DFT results

Formula & Space group & measured & Method & Result \\
\hline
AcFeO$_3$ & Imma & - & r2SCAN+U & largest site-resolved magnetic moment 3.92 μ_B; saturation magnetization 0.00 T; energy change from FM to the most stable non-FM ordering -271 meV per magnetic atom \\
NbBr4F & I-4 & - & vdW-DF-cx & mean atomic volume 30.1 A^3/atom \\
Sc2Ir & Fd-3m & - & r²SCAN & density ρ 8.11 g/cm^3; decomposition energy (negative if stable) 49 meV/atom; E$_{coh}$ per atom 5.86 eV per atom; electronic DOS g(E$_F$) 1.08 per eV per atom \\
KPt$_2$Se$_3$ & R$\bar{3}$m & - & rev-vdW-DF2 & magnetic moment per atom 0.00 μ_B/atom \\
Cs$_4$VP$_2$F$_2$ & I4/mmm & - & r²SCAN & ΔE$_f$ -1.61 eV per atom \\
CaCl2 & R-3m & CaCl2 (Pnnm): cohesive energy = 4.17 eV per atom (heats of formation); CaCl2 (hydrophilite, Pnnm): density = 2.15 g/cm³ & r2SCAN+rVV10 & density ρ 2.24 g/cm^3; decomposition energy (negative if stable) 30 meV/atom; E$_{coh}$ per atom 4.39 eV per atom \\
NaTl$_3$V$_2$O$_6$F$_2$ & P$\bar{3}$m1 & - & r2SCAN+rVV10 & density ρ 6.26 g/cm^3; decomposition energy (negative if stable) 30 meV/atom; E$_{coh}$ per atom 4.82 eV per atom \\
lithium tetrafluoroborate & Cmcm & LiBF4 (P3121): formation enthalpy = -1838.4 kJ/mol, or -3.1756 eV/atom (298 K) & r2SCAN0 & ΔE$_f$ -3.27 eV per atom \\
manganese(III) fluoride & P6$_3$22 & - & r²SCAN & magnetic moment per atom 1.00 μ_B/atom \\
SrSeF$_6$ & Fm$\bar{3}$m & - & GW (G0W0@r2SCAN) & calculated band gap 8.13 eV \\
Y$_2$Cu$_2$O$_5$ & I4$_1$/amd & Y2Cu2O5 (Pna21): formation enthalpy = -2210 kJ/mol (powder, 298.15 K) & r²SCAN & ΔE$_f$ -2.22 eV per atom \\
Pb2LuOsO6 & P21/c & - & r²SCAN & density ρ 10.62 g/cm^3; decomposition energy (negative if stable) 19 meV/atom; E$_{coh}$ per atom 5.39 eV per atom \\
Li$_2$SrCa$_2$O$_4$ & R$\bar{3}$m & - & r²SCAN & ΔE$_f$ -2.71 eV per atom \\
Ba2CoRuO6 & P63mc & - & r2SCANh & calculated band gap 2.27 eV \\
Cs$_2$Tl$_3$I$_7$ & P4/mmm & - & r2SCAN+rVV10 & magnetic moment per atom 0.00 μ_B/atom \\
(PHCl$_2$)(PF$_3$) & P1 & - & r2SCAN+D4 & calculated min. direct gap 4.16 eV \\